Calculated properties

Formula; Space group; Case; measured; Theory; Remark; Volume [Å³/atom]
Sn3Ge4SeTe6; No. 8; -1% (001) biaxial strain; -; r2SCAN meta-GGA; -; 29
BeGeS3; No. 160; -1.6% (0001) biaxial strain; -; PET-MAD-S 1.6+D3(BJ) (machine-learned potential); -; 19
zinc metastannate (ZnSnO3); No. 8; -; -; MACE-MPA-0 (machine-learned potential); -; 13
GeSc4Te7; No. 164; -; -; rVV10; -; 30
Bi2SbS3; No. 164; at 2 gigapascals; -; DFT-LDA; -; 22
half-Heusler LuPtSb; No. 216; -; -; r2SCAN meta-GGA; -; 23
CaPbP; P-6m2; -; -; DFT (PBE); -; 27
CuAu-ordered AlInAs2; No. 115; [110] axis strained uniaxially by -0.8%; -; DFT (PBE); -; 26
nickel (Ni); No. 139; -; Ni (Fm-3m): volume 10.94 Å³/atom (diffraction); DFT (PBEsol); -; 10
Sr2BiTaO6; Pmm2; at 8 GPa; -; vdW-DF2; doubtful: it relaxed to a cell whose proportions differ from the given one's by over 8%; 16
Pb3SSeTe; No. 156; -; -; MS2; -; 29
Li5PO; F-43m; -; -; DFT (PBE); -; 15